crystal & symmetry & system & theory & remark & result & experiment \\
\hline
Pd2GdSi2 & I4/mmm & - & HSE06 & - & volume per atom 17 Å³/atom & - \\
rutile VO2 & P42/mnm & +1.5% uniaxial strain along [110] & PBEsol & - & volume per atom 10 Å³/atom & unstrained VO2 (P42/mnm): volume 9.77 Å³/atom (diffraction) \\
Au8Zn2Ga & C2/m & - & r2SCAN+SOC & doubtful: it includes the strain energy of another functional's geometry & ΔH_f -0.1 eV per atom & - \\
K2RbCsCl4 & P2/m & - & rSCAN & - & ΔH_f -2.2 eV per atom & - \\
NbTaI6Br2 & C2 & +1.5% uniaxial deformation along [010], cell otherwise fixed & HSE06+D3 & doubtful & m_h* (harmonic average over directions) 0.807 m_0 & - \\
Na3Ca3Sb2Bi & P-62m & lattice fixed to that of Na3Sr3Sb2Bi & PET-OMat-S (machine-learned potential) & - & bulk modulus 19 GPa & - \\
BeHg2Te3 & P-3m1 & - & BEEF-vdW & - & ΔH_f 0.2 eV per atom & - \\
ZnPtPdTe6 & P312 & - & MACE-MPA-0 (machine-learned potential) & - & Hill shear modulus 15.58 GPa; polycrystalline Young's modulus (Hill) 42.21 GPa; elastic constant C11 89.02 GPa; elastic constant C12 39.23 GPa; elastic constant C13 33.39 GPa; elastic constant C33 58.17 GPa & - \\